DFT results

| Formula | Symmetry | Case | measured | Method | Remark | Result |
|---|---|---|---|---|---|---|
| ZnTiO3 | P-1 | - | ZnTiO3 (R-3): band gap 3.06 eV | hybrid DFT (HSE06) | - | computed direct gap Eg,dir 5.129 eV |
| InNaS2 | P-3m1 | - | - | RS-DDH | - | computed direct gap Eg,dir 3.229 eV |
| Ag2CdGeTe2Se2 | C2 | +1.5% biaxial strain in the (100) plane | - | DFT-PBEsol | doubtful: the gap is so narrow that the bands may be crossed or inverted | computed direct gap Eg,dir 0.027 eV |
| La2O4SeTeY2 | Amm2 | (001) in-plane biaxial strain of -1% | - | LC-ωPBE | - | computed direct gap Eg,dir 7.610 eV |
| Ca2SSe | R-3m | -1.5% uniaxial strain along [0001] | - | mBJ | - | computed direct gap Eg,dir 3.782 eV |
| Mg2YNbO6 | R3 | on the lattice of Mg2ScNbO6 | - | r2SCAN+D3(BJ) | - | computed direct gap Eg,dir 4.343 eV |
| Cd2Se3Zn | I-4m2 | 1.5 GPa | Cd2Se3Zn (alloy, P63mc) at ambient pressure: band gap 1.99 eV (295 K, photoluminescence) | r2SCAN0 | - | computed direct gap Eg,dir 2.678 eV |
| Bi4O4Se3 | Amm2 | - | - | HLE16 | - | computed direct gap Eg,dir 1.437 eV |
| H2PdRb2 | I4/mmm | in the unit cell of Cs2PdH2 | - | TM | - | computed direct gap Eg,dir 1.162 eV |
| Hg2MgS3 | Cc | +3.6% axial strain along [010] at fixed cross-section | - | B3PW91 | - | computed direct gap Eg,dir 1.768 eV |
| rutile GeO2 | P42/mnm | - | band gap 4.68 eV (rutile) | B3LYP | - | computed direct gap Eg,dir 3.962 eV |
| ordered Al0.8Ga0.2N | Immm | (001) in-plane biaxial strain of -3.6% | - | HLE16 | - | computed direct gap Eg,dir 3.562 eV |
| ordered Cs0.5K0.5NbO3 | R3m | - | - | r2SCAN+D3(BJ)-ATM | - | computed direct gap Eg,dir 3.199 eV |
| Ca2LaBiO6 | C2/m | - | - | hybrid DFT (HSE06) | - | computed direct gap Eg,dir 3.318 eV |
| Ag2S3SeSiZn | Cm | in the unit cell of Ag2CdSiS3Se | - | DFT (LDA) | - | computed direct gap Eg,dir 0.611 eV |
| ordered Cd0.25Zn0.75S0.75Te0.25 | Cm | - | - | mTASK | - | computed direct gap Eg,dir 1.821 eV |
| Al2GeN4Zn | Pm | in the unit cell of ZnAl2SnN4 | - | r2SCANh | - | computed direct gap Eg,dir 2.312 eV |
| BiO4V | C2/m | - | - | LDA+U | - | computed direct gap Eg,dir 2.834 eV |
| BiLi2Rb4Sb | Amm2 | uniaxial [001] strain of -3% | - | HSE12 | - | computed direct gap Eg,dir 1.405 eV; energy difference ΔE with respect to the unstrained lattice 1.890 meV/atom; σ (uniaxial, tension positive) -0.492 GPa |
| ordered Ba2Si0.5Ge0.5O4 | Pmn2_1 | - | - | hybrid DFT (HSE06) | - | computed direct gap Eg,dir 6.067 eV |
| BaBrClH | Pm | (001) in-plane biaxial strain of +0.5% | - | sX-LDA | - | computed direct gap Eg,dir 5.694 eV |
| AlBSb2 | P-4m2 | - | - | r2SCAN0 | - | computed direct gap Eg,dir 1.552 eV |
| β-Y2Si2O7 | C2/m | -0.75% biaxial strain in the (100) plane | - | rVV10 | - | computed direct gap Eg,dir 4.567 eV |
| Be2BiSb3Si2 | C2 | - | - | hybrid DFT (HSE06) | - | computed direct gap Eg,dir 1.271 eV |